First-principles data

tetragonal AgScF<sub>4</sub> [P4/mmm, No. 123] was studied in DFT (PBEsol), where its lattice constant a equals 3.942 Å, its lattice constant c equals 6.518 Å, its density equals 3.751 g/cm³, its mean distance to the nearest neighbour equals 2.161 Å, its shortest distance from F to its first shell of neighbours equals 1.971 Å and its longest distance from F to its first shell of neighbours equals 1.997 Å.

cubic ordered Sc<sub>0.25</sub>Al<sub>0.75</sub>N [Pm-3m, No. 221] was studied in DFT (PBEsol), where its lattice constant a equals 4.188 Å, its density equals 4.114 g/cm³ and its mean distance to the nearest neighbour equals 2.094 Å.

Within DFT (PBE), tetragonal ordered Sn<sub>0.75</sub>Si<sub>0.25</sub> [P-4m2, No. 115] is found to have a lattice constant a of 4.494 Å, a lattice constant c of 6.370 Å, a density of 4.959 g/cm³, a mean distance to the nearest neighbour of 2.717 Å, a shortest distance from Sn to its first shell of neighbours of 2.677 Å and a longest distance from Sn to its first shell of neighbours of 2.835 Å.

Within DFT (PBEsol), orthorhombic Fe<sub>3</sub>C [Pnma, No. 62] ((001)-plane biaxial strain: -1.6%) is found to have a lattice constant a of 4.871 Å, a lattice constant b of 6.561 Å, a lattice constant c of 4.458 Å, a density of 8.370 g/cm³, a mean distance to the nearest neighbour of 1.950 Å and a shortest distance from Fe to its first shell of neighbours of 1.941 Å. Experimentally, Fe3C (Pnma) has a = 5.085, b = 6.736, c = 4.514 Å (4 K, diffraction, on the paper's own axes). Experimentally, unstrained Fe3C (cementite, Pnma) has a density of 7.662 g/cm³.

trigonal MgCd<sub>2</sub>S<sub>2</sub>Se [P3m1, No. 156] was studied in DFT (PBEsol), where its lattice constant a equals 4.142 Å, its lattice constant c equals 10.11 Å, its density equals 4.336 g/cm³ and its mean distance to the nearest neighbour equals 2.499 Å.

Within DFT (PBE), Cu3Al5 [Pm] (-1% uniaxial strain along [100]) is found to have a lattice constant a of 4.533 Å, a lattice constant b of 2.801 Å, a lattice constant c of 9.232 Å, a density of 4.686 g/cm³, a mean distance to the nearest neighbour of 2.624 Å and a shortest distance from Al to its first shell of neighbours of 2.563 Å.

Within DFT (PBEsol), InAlN2 [P3m1] (+1% biaxial strain in the (11-20) plane) is found to have a lattice constant a of 3.326 Å, a lattice constant c of 5.503 Å, a density of 5.396 g/cm³, a mean distance to the nearest neighbour of 1.961 Å, a shortest distance from N to its first shell of neighbours of 1.877 Å and a longest distance from N to its first shell of neighbours of 2.192 Å.

A sheet of Sn2SSe3 was studied in DFT (PBE), where its lattice constant a equals 3.823 Å, its lattice constant b equals 13.21 Å, its mean distance to the nearest neighbour equals 2.669 Å and its height between the outermost atoms equals 3.361 Å.

tetragonal Zr<sub>2</sub>PbSiO<sub>8</sub> [I-4m2, No. 119] was studied in DFT (PBEsol), where its lattice constant a equals 6.774 Å, its lattice constant c equals 6.502 Å, its density equals 6.075 g/cm³ and its mean distance to the nearest neighbour equals 1.883 Å.

Within DFT (PBE), V2TaNbO8 [C2/m] (-3% uniaxial strain along [100]) is found to have a lattice constant a of 9.159 Å, a lattice constant b of 6.068 Å, a lattice constant c of 4.804 Å, a density of 6.267 g/cm³, a mean distance to the nearest neighbour of 1.999 Å and a shortest distance from Nb to its first shell of neighbours of 1.994 Å.

monoclinic Ag<sub>2</sub>PbO<sub>2</sub> [C2/c, No. 15] ((001)-plane biaxial strain: -3%) was studied in DFT (r2SCAN), where its lattice constant a equals 8.414 Å, its lattice constant b equals 8.634 Å, its lattice constant c equals 6.059 Å, its density equals 8.796 g/cm³, its mean distance to the nearest neighbour equals 2.124 Å and its shortest distance from Ag to its first shell of neighbours equals 2.095 Å. In the lab, Ag2PbO2 (C2/c) shows b = 8.704 Å (crystal structure refinement, on the paper's own axes).

Within DFT (PBEsol), monoclinic In<sub>2</sub>AlN<sub>2</sub>As [Pm, No. 6] ((010)-plane biaxial strain: +0.8%) is found to have a lattice constant a of 6.407 Å, a lattice constant b of 3.518 Å, a lattice constant c of 9.103 Å, a density of 5.830 g/cm³, a mean distance to the nearest neighbour of 2.135 Å and a shortest distance from N to its first shell of neighbours of 1.909 Å.